r2SCAN predicts that a 2D form of S4SnZr (+0.8% uniaxial strain in its plane, at right angles to a shortest lattice vector) has a lattice parameter a of 3.663 Å, a cell parameter along the b axis of 6.493 Å, a nearest-neighbor distance averaged over all atoms of 2.559 Å, a vertical height h between the lowest and highest atoms of 2.895 Å, a minimum first-shell coordination distance d_min of S of 2.556 Å and a longest S bond length in the first coordination shell of 2.634 Å.
r2SCAN predicts that SnGeO4 in Pnc2 (+1.5% biaxial strain in the (001) plane) has a lattice parameter a of 5.082 Å, a cell parameter along the b axis of 4.626 Å, a cell parameter along the c axis of 5.468 Å, a volumetric mass density of 6.596 g cm⁻³, a nearest-neighbor distance averaged over all atoms of 1.910 Å and a minimum first-shell coordination distance d_min of O of 1.877 Å.
PBE predicts that ThCr2Si2-type KNi2Se2 in I4/mmm (at 4.5 GPa) has a lattice parameter a of 3.888 Å, a cell parameter along the c axis of 12.40 Å, a volumetric mass density of 5.572 g cm⁻³, a nearest-neighbor distance averaged over all atoms of 2.539 Å, a minimum first-shell coordination distance d_min of Ni of 2.357 Å and a longest Ni bond length in the first coordination shell of 2.357 Å. Experiment gives KNi2Se2 (tetragonal ThCr2Si2-type, I4/mmm) at ambient pressure a = 3.91, c = 13.414 Å (powder, diffraction).
PBE gives ordered GaAs0.6Sb0.4 in R3m a lattice parameter a of 4.201 Å, a cell parameter along the c axis of 51.47 Å, a volumetric mass density of 5.173 g cm⁻³, a nearest-neighbor distance averaged over all atoms of 2.526 Å, a minimum first-shell coordination distance d_min of As of 2.484 Å and a longest As bond length in the first coordination shell of 2.548 Å.
PBE predicts that CGeSi2 in R3m has a lattice parameter a of 3.461 Å, a cell parameter along the c axis of 17.95 Å, a volumetric mass density of 3.767 g cm⁻³ and a nearest-neighbor distance averaged over all atoms of 2.050 Å.
PBEsol gives CuHfO4Sr in I4mm (at 10 GPa) a lattice parameter a of 3.706 Å, a cell parameter along the c axis of 11.68 Å, a volumetric mass density of 8.154 g cm⁻³, a nearest-neighbor distance averaged over all atoms of 2.018 Å, a minimum first-shell coordination distance d_min of O of 1.853 Å and a longest O bond length in the first coordination shell of 2.065 Å.
PBEsol predicts that Cu3Se2 in P4mm has a lattice parameter a of 3.780 Å, a cell parameter along the c axis of 5.671 Å, a volumetric mass density of 7.143 g cm⁻³ and a nearest-neighbor distance averaged over all atoms of 2.428 Å. Experiment gives Cu3Se2 (umangite, tetragonal, P-421m) a density of 6.604 g/cm³ (298 K, natural mineral).
PBE+U gives Ca2CrHfO6 in Pm a lattice parameter a of 4.200 Å, a cell parameter along the b axis of 3.996 Å, a cell parameter along the c axis of 7.697 Å and an angle between the a and c axes of the conventional cell of 90.30 °.
PBE gives MgYAuIn in F-43m a lattice parameter a of 7.106 Å, a volumetric mass density of 7.867 g cm⁻³ and a nearest-neighbor distance averaged over all atoms of 3.077 Å.
r2SCAN gives O5TiW in Pmn21 a lattice parameter a of 3.792 Å, a cell parameter along the b axis of 3.873 Å, a cell parameter along the c axis of 12.58 Å, a volumetric mass density of 5.604 g cm⁻³, a nearest-neighbor distance averaged over all atoms of 1.810 Å and a minimum first-shell coordination distance d_min of Ti of 1.704 Å.
r2SCAN gives ordered In0.4Ga0.4Al0.2As in Cm (+1% uniaxial strain along [001]) a lattice parameter a of 21.47 Å, a cell parameter along the b axis of 4.113 Å, a cell parameter along the c axis of 5.892 Å, a volumetric mass density of 5.114 g cm⁻³, a nearest-neighbor distance averaged over all atoms of 2.490 Å and a minimum first-shell coordination distance d_min of In of 2.608 Å.
PBEsol predicts that CuIn3Ni in P3m1 has a lattice parameter a of 4.437 Å, a cell parameter along the c axis of 5.270 Å, a volumetric mass density of 8.626 g cm⁻³, a nearest-neighbor distance averaged over all atoms of 2.624 Å, a minimum first-shell coordination distance d_min of Cu of 2.627 Å and a longest Cu bond length in the first coordination shell of 2.956 Å.
r2SCAN predicts that 1:2 ordered perovskite Ba3MgNb2O9 (at 10 GPa) has a lattice parameter a of 5.666 Å, a cell parameter along the c axis of 6.956 Å, a volumetric mass density of 6.579 g cm⁻³, a nearest-neighbor distance averaged over all atoms of 2.133 Å, a minimum first-shell coordination distance d_min of O of 1.909 Å and a longest O bond length in the first coordination shell of 2.058 Å. In experiments on Ba3MgNb2O9 (P-3m1) at ambient pressure, a = 5.774, c = 7.087 Å (diffraction). In experiments on Ba3MgNb2O9 (perovskite, P-3m1) at ambient pressure, the density is 6.211 g/cm³ (theoretical density from lattice constants).
PBEsol predicts that As4IKO6 in P6/mmm has a lattice parameter a of 5.285 Å, a cell parameter along the c axis of 9.144 Å, a volumetric mass density of 4.216 g cm⁻³ and a nearest-neighbor distance averaged over all atoms of 2.076 Å. Measurements on it find a = 5.27, c = 9.157 Å (diffraction).
PBEsol predicts that ordered Cs0.5K0.5YCdN2 in I-42m (+0.8% biaxial strain in the (001) plane) has a lattice parameter a of 5.945 Å, a cell parameter along the c axis of 13.22 Å, a volumetric mass density of 4.482 g cm⁻³, a nearest-neighbor distance averaged over all atoms of 2.448 Å, a minimum first-shell coordination distance d_min of K of 3.125 Å and a longest K bond length in the first coordination shell of 3.226 Å.
PBE+U gives CoLi3Na3O4 in P63mc a lattice parameter a of 7.071 Å and a cell parameter along the c axis of 5.677 Å.
PBE+U predicts that Li2MnNiO3 in P212121 has a lattice parameter a of 5.970 Å, a cell parameter along the b axis of 6.000 Å and a cell parameter along the c axis of 8.452 Å.
r2SCAN predicts that CdSe3Zn2 in P3m1 (+0.5% uniaxial strain along [11-20]) has a lattice parameter a of 4.095 Å, a cell parameter along the c axis of 20.36 Å, a volumetric mass density of 5.371 g cm⁻³, a nearest-neighbor distance averaged over all atoms of 2.484 Å, a minimum first-shell coordination distance d_min of Cd of 2.603 Å and a longest Cd bond length in the first coordination shell of 2.643 Å.
r2SCAN+D3(BJ) predicts that O2SnZn in P4mm has a lattice parameter a of 3.869 Å, a cell parameter along the c axis of 12.43 Å, a volumetric mass density of 5.782 g cm⁻³, a nearest-neighbor distance averaged over all atoms of 2.086 Å, a minimum first-shell coordination distance d_min of Sn of 2.216 Å and a longest Sn bond length in the first coordination shell of 2.251 Å.
PBEsol predicts that LaSbSc in I4/mmm has a lattice parameter a of 4.482 Å, a cell parameter along the c axis of 16.51 Å, a volumetric mass density of 6.120 g cm⁻³ and a nearest-neighbor distance averaged over all atoms of 3.111 Å.
PBE predicts that AuGeLu in P63mc (+0.75% uniaxial strain along [11-20]) has a lattice parameter a of 4.442 Å, a cell parameter along the c axis of 7.161 Å, a volumetric mass density of 11.99 g cm⁻³, a nearest-neighbor distance averaged over all atoms of 2.750 Å, a minimum first-shell coordination distance d_min of Au of 2.653 Å and a longest Au bond length in the first coordination shell of 2.949 Å. Experimentally, unstrained AuGeLu (P63mc) has a = 4.377, c = 7.117 Å (single crystal, 295 K, single-crystal X-ray diffraction).
r2SCAN predicts that ordered Sn0.75Ge0.75Si1.5N4 in P1 (-1.5% biaxial strain in the (010) plane) has a lattice parameter a of 5.886 Å, a cell parameter along the b axis of 8.178 Å, a cell parameter along the c axis of 8.023 Å, a volumetric mass density of 4.754 g cm⁻³, a nearest-neighbor distance averaged over all atoms of 1.756 Å and a minimum first-shell coordination distance d_min of Ge of 1.797 Å.
PBE gives ordered Sn0.5Ge0.5Si2N4 in Pm a lattice parameter a of 7.955 Å, a cell parameter along the b axis of 3.047 Å, a cell parameter along the c axis of 7.990 Å, a volumetric mass density of 4.107 g cm⁻³, a nearest-neighbor distance averaged over all atoms of 1.784 Å and an angle between the a and c axes of the conventional cell of 119.8 °.
PBEsol gives vacancy-ordered double perovskite Cl6Cs2Te (at 1 GPa) a lattice parameter a of 10.19 Å, a volumetric mass density of 3.800 g cm⁻³, a nearest-neighbor distance averaged over all atoms of 2.776 Å, a minimum first-shell coordination distance d_min of Cl of 2.539 Å, a longest Cl bond length in the first coordination shell of 2.539 Å and a change in cell volume of -6.901 %. Measurements on Cl6Cs2Te (J1_1 (K2PtCl6 type), Fm-3m) at ambient pressure find a = 10.45 Å. Measurements on Cl6Cs2Te (K2PtCl6 type, Fm-3m) at ambient pressure find a density of 3.501 g/cm³ (298 K, pycnometry in toluene).